Simulation summary

La3Cu4Zn7 (space group C2/m, No. 12), neutral Zn-site vacancy (V_Zn) (next to 3 Cu and 5 Zn), 28-atom cell, from the pure elements / HSE06 (remark: doubtful: it includes the strain energy of another functional's geometry) / energy of formation 1.38 eV
2H delafossite copper gallium oxide, neutral Cu-site vacancy (V_Cu), 32-atom cell, from the pure elements / r²SCAN / energy of formation 1.33 eV
lithium metasilicate (space group Cmc21, No. 36), (110) facet, 4.7 Å film / r²SCAN / ⟨d_NN⟩ 1.684 Å / distance between the top and bottom atomic planes of the slab 4.738 Å / minimum interatomic distance 1.573 Å
Sc4GeTe4 (space group C2/m), Sb substituting for Te (4-fold site), 1 in 24 / r²SCAN / energy of substitution 1.75 eV
CdSnS2 (space group P4/mmm, No. 123), In-on-Sn substitution (In_Sn), 1 in 8 / SCAN (remark: doubtful: it includes the strain energy of another functional's geometry) / energy of substitution -0.33 eV
RbSb2 (space group C2/m, No. 12) / MACE-MPA-0 (machine-learned potential) / formation enthalpy -0.29 eV per atom
tetragonal scheelite bismuth vanadate (space group I41/a, No. 88), Zr-on-vanadium substitution (Zr_V), 1 in 4 / PET-OMAD-S (machine-learned potential) / energy of substitution -0.73 eV
sodium copper trifluoride (space group Pnma, No. 62), (001) facet, 10.7 Å film / SOGGA (remark: doubtful: the gap is so narrow that the bands may be crossed or inverted) / theoretical E_g 0.14 eV
ordered WS1.5Te0.5 (space group P2/m, No. 10), 2D sheet, 2 layers / LDA / effective mass of electrons 0.56 mₑ
Mg2InPN4 (space group Pmn21, No. 31) / vdW-DF-cx / volume per atom 12.3 Å3/atom
TiTaNbMo6 (space group Fmm2, No. 42), (110) facet, 8.6 Å film / r²SCAN+SOC / theoretical E_g 0.00 eV
Ag2AsS3 (space group Cm, No. 8), Te-on-S substitution (Te_S) (next to 2 Ag and 2 As), 1 in 15 / HSE06 / density of states N(E) averaged over approximately E_F ± 0.4 eV 0.097 states/eV per atom
Ta2O5 (space group Pbam), neutral O vacancy (site 1 of 3), 28-atom cell, O-rich / PBEsol / energy of formation 6.07 eV
BaSr2Fe2O6 (space group I4/mmm, No. 139) / LDA (remark: not the ground state) / total magnetic moment per atom 0.77 Bohr magnetons per atom
beta-gallium selenide / HSE06+D3(BJ) / theoretical largest eigenvalue gap in the neighborhood of the Fermi level 1.896 eV / theoretical energy gap between occupied and unoccupied states 1.896 eV; vs observed: band gap 2.0 eV
chalcopyrite CuAlSe2 (space group I-42d), B substituting for Cu, 1 in 8 / r²SCAN (remark: doubtful: the moment doesn't fit the electron count, so bands are partly filled on this k-mesh) / total magnetic moment per cell 0.667 Bohr magnetons / maximum site-projected spin moment 0.183 Bohr magnetons
AlGaSb2O8 (space group Cm, No. 8) / optB88-vdW / alloy formation enthalpy from the C2/m parent compounds GaSbO4 and AlSbO4 3.024 meV/atom
In2Ge2O7 (space group Fd-3m), Hg substituting for In, 1 in 8 / HSE06 / theoretical largest eigenvalue gap in the neighborhood of the Fermi level 2.327 eV / theoretical energy gap between occupied and unoccupied states 0.000 eV / total magnetic moment per cell 1 Bohr magnetons / maximum site-projected spin moment 0.162 Bohr magnetons; vs observed: undoped In2Ge2O7 (C2/m): band gap 4.43 eV
zinc (space group R-3m, No. 166) / HSE06 / density of states N(E) averaged over approximately E_F ± 0.4 eV 0.218 states/eV per atom
MnGaGe (space group P4/nmm), Re substituting for Ge, 1 in 8 / PBEsol / density of states N(E) averaged over approximately E_F ± 0.4 eV 0.577 states/eV per atom / degree of spin polarisation around E_F -28.60 % / total magnetic moment per cell 10.03 Bohr magnetons / maximum site-projected spin moment 1.912 Bohr magnetons
Mg8O2AsS5 (space group Cc, No. 9), middle pair / HLE17 / total magnetic moment per cell 1.995 Bohr magnetons / maximum site-projected spin moment 0.405 Bohr magnetons
Ag2In3 (space group C2/m, No. 12) / HSEsol / theoretical E_g 0.00 eV
Y2Ni2Sn (space group Immm, No. 71), (010) facet, 8.3 Å film / LDA (remark: doubtful: it includes the strain energy of another functional's geometry) / γ_surf 1.46 J/m2
scandium monosulfide (space group P63/mmc, No. 194), (11-20) facet, 5.4 Å film / HSE06 / theoretical E_g 0.00 eV; vs observed: bulk ScS (Fm-3m): band gap 0 eV (metallic, no gap)
Y8SiBi3Te4 (space group R-3m, No. 166), neutral Y-site vacancy (V_Y) (next to 2 Bi, 1 Si and 3 Te), 32-atom cell / r²SCAN / mean outward displacement of first-shell atoms from the defect site -0.030 Å / maximum atomic displacement in the host lattice 0.157 Å
Zr2GaN (space group P63/mmc), neutral Ga interstitial, 32-atom cell / r²SCAN / maximum atomic displacement in the host lattice 0.888 Å
KPrO2 (space group R-3m, No. 166), (11-20) facet, 3.6 Å film / PBEsol+SOC / total magnetic moment per atom 0.48 Bohr magnetons per atom
Ca6Zn5Ga (space group Cmmm), neutral Zn vacancy (site 1 of 3), 36-atom cell / GAM / density of states N(E) averaged over approximately E_F ± 0.4 eV 0.682 states/eV per atom
MoPt2Cu (space group P4/mmm, No. 123), (110) facet, 5.8 Å film / r²SCAN / workfunction 4.98 eV
PbInGaO4 (space group Imma, No. 74) / MACE-MPA-0+D3(BJ) (machine-learned potential) / volume per atom 14.0 Å3/atom
trirutile Ta2VO6 / mBEEF (remark: not the ground state) / maximum site-projected spin moment 2.503 Bohr magnetons
Li2AgAsS4 (space group I-42m, No. 121), (100) facet, 11.1 Å film / r²SCAN / ionization potential (IP) 6.15 eV